Computed values

| Crystal | Symmetry | Case | measured | Functional | Remark | Result |
|---|---|---|---|---|---|---|
| 1T-SnSe2 | P-3m1 | -2.25% uniaxial strain along [1-100], other dimensions held | unstrained SnSe2 (CdI2 type, P-3m1): smallest direct gap 1.97 eV (single crystal, 77 K, allowed direct transitions, optical absorption edge) | HSE06@PBE | - | calculated minimum vertical band gap 1.681 eV |
| Mo<sub>7</sub>CrN<sub>8</sub> | #8 | - | - | DFT-LDA | - | density of states N(E) averaged over approximately E<sub>F</sub> ± 0.4 eV 0.440 states/eV per atom |
| LaSrBi | #44 | - | - | PET-MAD-S 1.6 (machine-learned potential) | - | formation energy per atom -0.8 eV/atom |
| FeCoF<sub>4</sub> | #65 | -1.6% uniaxial strain along [010] | - | HSE | - | net magnetization 0.2 μB/atom |
| nickelous bromide (NiBr<sub>2</sub>) | #166 | - | volume 24.21 Å³/atom (diffraction) | DFT-LDA | doubtful | V/N 20 A^3/atom |
| ordered WS<sub>1.5</sub>Te<sub>0.5</sub> | #44 | - | - | PET-OMat-S+D3(BJ) (machine-learned potential) | - | Hill shear modulus 35.14 GPa; Hill-averaged Young's modulus 86.41 GPa; Poisson's ratio (Voigt–Reuss–Hill average) 0.229 |
| PbTiO<sub>2</sub>S | #99 | at 10 GPa | - | GGA-PBE | - | (V − V<sub>0</sub>)/V<sub>0</sub> -10.80 % |
| SrCoCO<sub>2</sub> | #123 | - | - | GGA-PBE | - | density of states N(E) averaged over approximately E<sub>F</sub> ± 0.2 eV 0.659 states/eV per atom; near-E<sub>F</sub> spin polarization -47.36 %; maximum spin magnetic moment on a single atom 0.811 μB |
| FeCoPtNi | #47 | - | - | DFT-LDA | - | V/N 12 A^3/atom |
| Au<sub>4</sub>In<sub>2</sub>Pd<sub>3</sub>Sb<sub>3</sub> | #156 | - | - | MACE-MPA-0 (machine-learned potential) | - | V/N 24 A^3/atom |
| HfZrTiS6 | - | sheet | - | DFT-LDA | - | orientationally averaged effective hole mass (harmonic average) 0.192 m0 |
| W3MoTe8 | Pm | - | - | vdW-DF-cx | - | density of states N(E) averaged over approximately E<sub>F</sub> ± 0.4 eV 0.296 states/eV per atom |
| zinc-blende AlP | F-43m | - | bulk modulus 95 GPa | optB88-vdW | - | bulk elastic modulus 82 GPa |
| PtSbSe<sub>3</sub> | #12 | - | - | vdW-DF2 | - | V/N 27 A^3/atom |
| Mg<sub>2</sub>PI | #156 | - | - | PET-MAD-S 1.6 (machine-learned potential) | - | elastic stiffness constant C<sub>44</sub> 8.72 GPa; Poisson's ratio (Voigt–Reuss–Hill average) 0.306 |
| NbW<sub>2</sub>S<sub>6</sub> | - | two-dimensional (2D) nanosheet, +1.2% uniaxial strain along a shortest lattice vector | - | DFT-LDA | - | in-plane transverse strain -0.269 % |